Na5SnP3 (P21/c): theory against experiment

### Volume
| source | value | notes |
|---|---|---|
| measured | 23.00 Å³/atom | diffraction |
| DFT (r2SCAN) | 22.69 Å³/atom | calculated |
| hybrid DFT (HSE06) | 22.74 Å³/atom | calculated |